Calculated properties

| Formula | Space group | Method | K0 [GPa] | expt. |
|---|---|---|---|---|
| orthorhombic ZrHf2S | Cmcm | HSE06 | 132 | - |
| Mg2Si | Fm-3m | r2SCAN | 59 | bulk modulus = 55 GPa |
| orthorhombic NbVMoSi | Ama2 | r2SCAN | 219 | - |
| ZrNbAlC | P-6m2 | SevenNet-l3i5 (machine-learned potential) | 138 | - |